Computed values

| crystal | space group | case | observed | theory | remark | result |
|---|---|---|---|---|---|---|
| Li8 O1 Te3 | Pm-3m | - | - | RPBE | - | hole mass (harmonic mean over directions) 0.676 m_e |
| Y3Sc2InN6 | Cm | -2.25% biaxial strain in the (010) plane | - | PET-OMat-S (machine-learned potential) | - | energy relative to the unstrained cell 15.74 meV/atom; mean in-plane stress, positive in tension -8.564 GPa |
| Ge1 Hf2 O8 Zr1 | Pmm2 | - | - | PBEsol | - | volume 10.7 Å³/atom |
| LiAlH4 | P-43m | -0.75% biaxial strain in the (110) plane | - | MACE-MPA-0 (machine-learned potential) | - | energy relative to the unstrained cell 0.104 meV/atom; mean in-plane stress, positive in tension -0.192 GPa |
| LaFeO₃ (lanthanum ferrite) | Pm-3m | - | LaFeO3 (Pnma): formation enthalpy = -2.801 eV/atom (compiled experimental thermochemistry) | PBEsol | - | formation energy -2.49 eV/atom |
| In4P2NSb | Cm | - | - | PET-MAD-S 1.6 (machine-learned potential) | - | bulk modulus 68 GPa |
| tetragonal LaOCl | P4/nmm | +4.5% biaxial strain in the (100) plane | unstrained LaOCl (P4/nmm): volume = 19.46 Å³/atom (diffraction) | LAK | - | volume 21.3 Å³/atom |
| ordered NiGe₀.₅Si₀.₅ | P2₁/m | +2.4% biaxial strain in the (001) plane, other dimensions held | - | PBEsol | - | mean distance to the nearest neighbour 2.319 Å; shortest distance from Si to its first shell of neighbours 2.290 Å; longest distance from Si to its first shell of neighbours 2.433 Å |
| Br6 Pb1 Ti1 | R3 | - | - | LDA | doubtful | electron effective mass 4.33 m_e |
| MoS₂ (molybdenum disulfide) | - | two-dimensional structure | - | WC | - | ionization potential 5.95 eV |
| Al2 Ba1 O6 Pb1 | R32 | at 3 GPa | - | PBE+D3 | - | computed band gap 0.00 eV |
| MgZn3O4 | C2/m | - | MgZn3O4 (alloy, P63mc): band gap = 3.83 eV (film, optical absorption) | B3LYP | - | computed smallest direct gap 4.193 eV |